* K4Ru2OCl10 (I4/mmm), Te substituting for Cl (1-fold site), 1 in 20: DFT-HSE06 calculated widest gap near the Fermi level 1.304 eV, calculated gap between filled and empty levels 1.304 eV, net spin moment of the cell 1 μB, largest spin moment on one atom 1.126 μB
* Cd2O5Zn3 (Imm2): DFT-HSE06 calculated widest gap near the Fermi level 1.618 eV, calculated gap between filled and empty levels 1.618 eV [expt.: Cd0.4Zn0.6O (alloy, wurtzite, P63mc): optical gap 2.95 eV (direct, electrodeposited polycrystalline film, optical transmission)]
* trirutile nickel tantalate, Mg_{Ni}, site fraction 1/4: DFT-HSE06 calculated widest gap near the Fermi level 4.445 eV, calculated gap between filled and empty levels 4.445 eV, net spin moment of the cell 6 μB, largest spin moment on one atom 1.756 μB
* orthorhombic strontium zirconate (Pnma), Pb_{Zr}, site fraction 1/8: r2SCAN+rVV10 calculated widest gap near the Fermi level 3.362 eV, calculated gap between filled and empty levels 3.362 eV
* ThNF (R-3m), Zr substituting for Th, 1 in 8: HISS calculated widest gap near the Fermi level 3.757 eV, calculated gap between filled and empty levels 3.757 eV [expt.: undoped ThNF (R-3m): band gap 3.0 eV (approximate experimental value)]
* Ba3Cl2O5Tb2 (I4/mmm): r2SCAN0 (remark: doubtful) calculated widest gap near the Fermi level 4.326 eV
* chalcopyrite CuGaSe2 (I-42d), S substituting for Se, 1 in 16: vdW-DF-cx calculated widest gap near the Fermi level 0.371 eV, calculated gap between filled and empty levels 0.371 eV [expt.: undoped CuGaSe2 (I-42d): band gap 1.7 eV (experimental value quoted from Samanta)]
* MgSSe2Zn2 (I-4m2), neutral V_{S}, 54-atom simulation cell: DFT-HSE06 calculated widest gap near the Fermi level 2.336 eV, calculated gap between filled and empty levels 2.336 eV
* Ca2O4SrZn (Cmcm), Hg_{Zn}, site fraction 1/4: HSEsol calculated widest gap near the Fermi level 3.703 eV, calculated gap between filled and empty levels 3.703 eV
* Cd4Hg2Se3Te3 (Pm): DFT-r2SCAN calculated widest gap near the Fermi level 0.201 eV, calculated gap between filled and empty levels 0.201 eV
* beta-magnesium molybdate, Se_{Mg} (site 1 of 2), site fraction 1/8: DFT-HSE06 calculated widest gap near the Fermi level 2.673 eV, calculated gap between filled and empty levels 2.673 eV [expt.: undoped MgMoO4 (C2/m): band gap 4.97 eV (single crystal, optical absorption edge)]
* CaPbS4Sr2 (P2/m): DFT-HSE06 calculated widest gap near the Fermi level 3.125 eV, calculated gap between filled and empty levels 3.125 eV
* BiSb2ScTe6 (R3m), Hf_{Bi}, site fraction 1/4: HSE06+D3(BJ) calculated widest gap near the Fermi level 0.289 eV, calculated gap between filled and empty levels 0.000 eV, net spin moment of the cell 1 μB, largest spin moment on one atom 0.318 μB
* antimony trisulfide (Sb2S3) (P-1), Se_{S} (site 1 of 6), site fraction 1/24: DD-r2SCANH calculated widest gap near the Fermi level 2.904 eV, calculated gap between filled and empty levels 2.904 eV [expt.: undoped Sb2S3 (Pnma): band gap 1.62 eV]
* BrCl3W (C2/m), Te_{Br}, site fraction 1/6: HISS calculated widest gap near the Fermi level 1.289 eV, calculated gap between filled and empty levels 1.289 eV, largest spin moment on one atom 0.769 μB
* O3RuTi (P21/m), Pt_{Ti}, site fraction 1/8: DFT-r2SCAN calculated widest gap near the Fermi level 0.425 eV, calculated gap between filled and empty levels 0.306 eV
* C2CrO6Rb (R-3), neutral V_{Cr}, 40-atom simulation cell: DFT-HSE06 calculated widest gap near the Fermi level 2.459 eV, calculated gap between filled and empty levels 0.664 eV, net spin moment of the cell 6 μB, largest spin moment on one atom 2.174 μB
* 3R-silver indium oxide: B1WC calculated widest gap near the Fermi level 1.505 eV, calculated gap between filled and empty levels 1.505 eV [expt.: band gap 1.92 eV (α, delafossite)]
* CdMg3O8Zn4 (P3m1), neutral V_{Zn} (site 1 of 4), 48-atom simulation cell: DFT-PBEsol (remark: doubtful: the moment doesn't fit the electron count, so bands are partly filled on this k-mesh) calculated widest gap near the Fermi level 0.500 eV, calculated gap between filled and empty levels 0.000 eV
* FeLa2LiO6 (R-3), F_{O}, site fraction 1/24: DFT-HSE06 (remark: not the ground state; doubtful) calculated widest gap near the Fermi level 1.818 eV
* O6Pd2Zr (P-31m), Ag_{Pd}, site fraction 1/6: DFT (LDA) calculated widest gap near the Fermi level 0.295 eV, calculated gap between filled and empty levels 0.000 eV
* Cd2HgMgS4 (I-42m), Cu_{Mg}, site fraction 1/4: DFT-r2SCAN (remark: doubtful) calculated widest gap near the Fermi level 1.077 eV
* S3Se2TeZn6 (Cm): r2SCAN+D3(BJ)-ATM calculated widest gap near the Fermi level 1.592 eV, calculated gap between filled and empty levels 1.592 eV
* Ge2N8Si3Zr (Cc), neutral Ge_{i}, 28-atom simulation cell: GW (G0W0 from PBEsol) calculated widest gap near the Fermi level 2.062 eV, calculated gap between filled and empty levels 1.441 eV
* ClEuF (P4/nmm): DFT-r2SCAN calculated widest gap near the Fermi level 0.804 eV, calculated gap between filled and empty levels 0.804 eV
* theta-alumina: HSE06@PBE calculated widest gap near the Fermi level 6.601 eV, calculated gap between filled and empty levels 6.601 eV [expt.: band gap 7.4 eV (θ)]
* AgAlO8Se2 (C2/m), Zn_{Al}, site fraction 1/4: DD-RSH-CAM (remark: doubtful: the run may have ended in a false, metastable or unconverged electronic or spin state) calculated widest gap near the Fermi level 4.004 eV, calculated gap between filled and empty levels 0.000 eV, largest spin moment on one atom 0.342 μB
* rutile SnO2 (P42/mnm), Co substituting for Sn, 1 in 8: DFT-HSE06 calculated widest gap near the Fermi level 1.539 eV, calculated gap between filled and empty levels 1.539 eV, net spin moment of the cell 1 μB, largest spin moment on one atom 1.142 μB [expt.: undoped SnO2 (rutile, P42/mnm): band gap 3.7 eV (0 K)]
* BaMnS2O8 (R-3), neutral Mn-on-S antisite, 36-atom cell: DFT-HSE06 calculated widest gap near the Fermi level 2.215 eV, calculated gap between filled and empty levels 0.692 eV, net spin moment of the cell 16 μB, largest spin moment on one atom 4.333 μB
* molybdenum tribromide (MoBr3) (Pmmn), I_{Br} (site 1 of 4), site fraction 1/24: DFT-HSE06 calculated widest gap near the Fermi level 2.902 eV, calculated gap between filled and empty levels 2.902 eV, net spin moment of the cell 0.000 μB, largest spin moment on one atom 2.306 μB
* zircon-type gadolinium vanadate, Cd_{Gd}, site fraction 1/6: DFT-PBEsol calculated widest gap near the Fermi level 2.944 eV, calculated gap between filled and empty levels 0.000 eV
* Ta2O5 (Pmmn), In substituting for Ta, 25% In: r2SCAN0 (remark: doubtful: the moment doesn't fit the electron count, so bands are partly filled on this k-mesh) calculated widest gap near the Fermi level 2.332 eV, calculated gap between filled and empty levels 0.000 eV, net spin moment of the cell 1.375 μB, largest spin moment on one atom 0.772 μB [expt.: undoped Ta2O5 (phase not stated): band gap 3.9 eV]